DFT results

RbBSe3 [#14] (+1.6% isotropic strain within the (100) plane) was studied in r²SCAN, where its mean electron effective mass equals 1.04 m_e.

MgZn2O3 [Imm2] (at 20 GPa) was studied in r²SCAN, where its lattice constant a equals 3.132 Å, its lattice constant b equals 9.343 Å, its lattice constant c equals 4.345 Å, its density equals 5.305 g/cm³, its mean distance to the nearest neighbour equals 1.893 Å and its shortest distance from O to its first shell of neighbours equals 1.882 Å.

In the lab, unstrained HfO2 (phase not stated) shows an electronic permittivity of 4 (refractive index squared) and a refractive index of 1.95 (infrared). Within GGA-PBEsol, rutile HfO2 [P42/mnm] (+3% uniaxial strain along [110]) is found to have a lowest optical phonon at the zone centre (negative if imaginary) of 94.94 cm⁻¹, a mean electronic relative permittivity of 4.708 and a long-wavelength refractive index (mean over directions) of 2.170.

W3Ni2Al4 [C222] was studied in SevenNet-l3i5 (machine-learned potential), where its volume equals 14.4 Å³/atom.

Within HSE, a 2D slab of AsSbSeTe2 is found to have a computed band gap of 0.77 eV.

When unstrained HfSiO4 (I41/amd) is measured, the volume is 10.73 Å³/atom (diffraction). Within GGA-PBEsol, HfSiO4 [#65] (ε_[001] = +1.5%, uniaxial) is found to have a volume of 10.2 Å³/atom.

Within PBE+D3, InGaS2 [#187] is found to have a mean electron effective mass of 0.15 m_e.

Within r²SCAN, CdZnIn4O8 [#216] (at p = 20 GPa) is found to have a volume of 12.1 Å³/atom.

Within GGA-PBEsol, HfMoO5 [#107] is found to have a computed smallest direct gap of 0.911 eV.

Within PBE+D3(BJ), Sn2S3Te [#156] is found to have a volume of 23.5 Å³/atom.

Mo3ReSe8 [#25] was studied in rVV10, where its density of states within about 0.4 eV of the Fermi level equals 0.243 states/eV per atom.

When unstrained MgO (cubic, Fm-3m) is measured, the static permittivity is 10. Within GGA-PBE, MgO [#225] (+2% isotropic strain within the (001) plane) is found to have a static dielectric constant of 12.8.

Li3N [#191] (+2% isotropic strain within the (0001) plane) was studied in GGA-PBEsol (remark: without LO-TO splitting), where its highest zone-center phonon frequency equals 691 cm-1.

SnTiMoS6 [#8] was studied in LDA, where its formation energy equals -0.90 eV/atom.

Within WC, Co3Sn3Si [#8] (remark: doubtful: it includes the strain energy of another functional's geometry) is found to have a formation energy of -0.17 eV/atom.

In experiments on Zr (P63/mmc), the volume is 23.28 Å³/atom (diffraction). Within GGA-PBEsol, α-Zr is found to have a volume of 22.5 Å³/atom.

BaCaNb2O6 [#123] was studied in GGA-PBE, where its volume equals 13.7 Å³/atom.

InGa3N3As [Cm] was studied in LDA, where its transverse speed of sound in a polycrystal equals 3.075 km/s and its elastic Debye temperature equals 418.2 K.

Experimentally, unstrained FeB (Pnma) has an ordered moment of 1.1 μB (for Fe, 4 K, magnetisation). Within LDA, B27 FeB (-1.6% isotropic strain within the (001) plane) is found to have a density of states within about 0.2 eV of the Fermi level of 0.806 states/eV per atom, a spin polarisation near the Fermi level of -76.50 % and a largest spin moment on one atom of 1.101 μB.

Within GGA-PBE, BaPbHf2O6 [#121] (remark: doubtful) is found to have a mean electron effective mass of 0.43 m_e.

A sheet of ZrSnS4 (+3% uniaxial strain in its plane, at right angles to a shortest lattice vector) was studied in GGA-PBE, where its lowest optical phonon at the zone centre (negative if imaginary) equals 14.95 cm⁻¹.

Within WC, Zr2Ti4NbN7 [R-3m] (+1.5% biaxial strain in the (0001) plane, other dimensions held) is found to have a density of states within about 0.4 eV of the Fermi level of 0.422 states/eV per atom.

MnFeCoNi5 [#25] (+3.6% isotropic strain within the (001) plane) was studied in WC, where its net magnetic moment equals 1.33 μB/atom.

TiSiO4 [#65] was studied in GGA-PBE, where its formation energy equals -2.73 eV/atom.